Compound & Space group & System & measured & Theory & Result \\
\hline
monoclinic HfO2 & P21/c & on the r2SCAN structure & band gap 6.0 eV (monoclinic, approximate) & G0W0 and the Bethe-Salpeter equation, for the lowest exciton, which may be dark or indirect & calculated opt. band gap 5.61 eV \\
zinc-blende CdSe & - & - & CdSe (P63mc): volume 28.05 Å³/atom (diffraction) & rVV10 & volume 30.0 Å³ per atom \\
monoclinic SnNb$_{2}$O$_{6}$ & C2/c & structure relaxed at the r²SCAN level & - & evGW0 & calculated smallest direct gap 3.42 eV \\
monoclinic SrMgF$_{4}$ & P2$_{1}$ & structure relaxed at the r²SCAN level & - & mTASK & calculated band-gap energy 11.72 eV \\
tetragonal BaMn$_{2}$P$_{2}$ & I4/mmm & - & - & r2SCAN0 & K$_{0}$ 54 GPa \\
tetragonal KAg$_{2}$SbS$_{4}$ & I$\bar{4}$2m & - & volume 25.01 Å³/atom (diffraction) & PBEsol & volume 24.7 Å³ per atom \\
oldhamite (CaS) & - & - & formation enthalpy -482 kJ/mol, or -2.5 eV/atom (cubic) & PBE+D3 & formation energy per atom -2.29 eV per atom \\
cubic Eu & Im$\bar{3}$m & - & - & vdW-DF-cx & lattice constant a 4.232 angstrom \\
tetragonal UAs$_{2}$ & P4/nmm & - & formation enthalpy -252 kJ/mol (298 K) & r2SCAN+rVV10, corrected for spin-orbit coupling & formation energy per atom -0.90 eV per atom \\
cubic Laves phase GdFe$_{2}$ & - & - & saturation moment per atom 1.309 μB (polycrystal, 5 K, SQUID magnetometry) & r2SCANh & net magnetization 1.08 μB per atom \\
rutile MnF$_{2}$ & - & at the r2SCAN+U geometry & band gap 9.0 eV (rutile) & PBE0 & calculated smallest direct gap 5.60 eV \\
LuCd4O(BO3)3 & Cm & - & - & HSE06 & lattice constant a 7.922 angstrom; unit-cell parameter b 15.745 angstrom; unit cell dimension c 3.463 angstrom; angle β between lattice vectors a and c 100.00 degrees \\